Simulation summary

| Formula | Space group | Case | Method | Remark | Highest phonon wavenumber at q = 0 (without LO–TO splitting) [cm⁻¹] | experiment |
|---|---|---|---|---|---|---|
| Ba4BiAsO8 | Cmmm | +0.75% uniaxial strain along [100] | DFT-r2SCAN | without LO-TO splitting | 660 | - |
| RbScS₂ | P6₃/mmc | - | DFT-HSE06 | without LO-TO splitting | 376 | - |
| InSb | Cmcm | under biaxial strain of +3.6% in the (010) plane, other dimensions fixed | DFT-r2SCAN | without LO-TO splitting | 154 | unstrained InSb (zinc blende, F-43m): highest zone-centre phonon 180 cm⁻¹ (Raman spectroscopy) |
| Mg2MoO5 | Cmcm | - | DFT-r2SCAN | without LO-TO splitting | 860 | - |
| Nb₃VMo₄ | P4/mmm | - | PET-OMat-S (machine-learned potential) | without LO-TO splitting | 292 | - |
| NbAu3 | P63/mmc | - | PET-OMat-S (machine-learned potential) | without LO-TO splitting | 168 | - |
| CaPtWO₆ | P312 | lattice fixed to that of SrPtWO₆ | DFT-PBEsol | without LO-TO splitting | 721 | - |
| AgSnSb | F-43m | +2.25% uniaxial strain along [001] | vdW-DF2 | without LO-TO splitting | 83 | - |
| CaCdZnTe₂Se | C2 | - | DFT-r2SCAN | without LO-TO splitting | 237 | - |
| Mg₂SnGeN₄ | Pmn2₁ | uniaxial strain ε = -0.5% along [100] | DFT-PBEsol | without LO-TO splitting | 712 | - |
| ordered ZrS₁.₅Te₀.₅ | P3m1 | - | HSE06+D3(BJ) | without LO-TO splitting | 352 | - |
| SrYAl4 | F-43m | -0.5% biaxial strain in the (110) plane | DFT-HSE06 | without LO-TO splitting | 349 | - |
| Bi₂O₃ | R3̄c | - | DFT-PBEsol | without LO-TO splitting | 509 | - |
| Zr₂Ti₂PbSn | I4mm | - | DFT-r2SCAN | without LO-TO splitting | 274 | - |
| RuRh₂Pt | I4̄m2 | uniaxial strain ε = +1.5% along [001] | PET-OMat-S (machine-learned potential) | without LO-TO splitting | 197 | - |
| Ca4Cd2SbAsBi2 | Cm | - | DFT-PBEsol | without LO-TO splitting | 234 | - |
| Cu₂HgSiS₄ | Pc | sheared by +1.5% between the [001] and [010] axes | DFT-HSE06 | without LO-TO splitting | 526 | - |
| CaCd₂Zn₂Te₅ | R3m | uniaxial strain ε = -1.5% along [0001] | PET-MAD-S 1.6 (machine-learned potential) | without LO-TO splitting | 233 | - |
| Lu₂InSn₃O₆ | C2/m | - | SevenNet-l3i5 (machine-learned potential) | without LO-TO splitting | 476 | - |
| Ag₂CdVTe₄ | I4̄2m | uniaxial strain ε = -0.5% along [001] | DFT-PBEsol | without LO-TO splitting | 274 | - |
| kesterite Cu2ZnSnSe4 | I-4 | -0.5% biaxial strain in the (100) plane | DFT-PBEsol | without LO-TO splitting | 223 | unstrained Cu2ZnSnSe4 (I-4): highest zone-centre phonon 236 cm⁻¹ (powder, Raman) |
| Na3Ba3AsSb2 | P-62m | - | PET-OMat-S (machine-learned potential) | without LO-TO splitting | 166 | - |
| HfMoSi₂C₄ | P3m1 | (0001) in-plane biaxial strain of -1% | DFT-r2SCAN | without LO-TO splitting | 896 | - |
| Ca3SeC3 | P-6m2 | -2.25% uniaxial strain along [0001], other dimensions held | B3LYP | without LO-TO splitting | 1752 | - |